How well do first-principles methods describe Cs3CdBr5 (I4/mcm)?

Volume: calculated: PBE 43.78 Å³/atom; PBEsol 39.36 Å³/atom; r²SCAN+rVV10 39.01 Å³/atom; LDA 36.58 Å³/atom; r²SCAN 41.14 Å³/atom; SevenNet-0 (machine-learned potential) 43.72 Å³/atom | expt.: 40.29 Å³/atom (diffraction)
Lattice constant a: calculated: HSE06 9.781 Å; r²SCAN 9.63 Å | expt.: 9.563 Å (diffraction)
Lattice constant c: calculated: r²SCAN 15.99 Å; HSE06 16.11 Å | expt.: 15.862 Å (diffraction)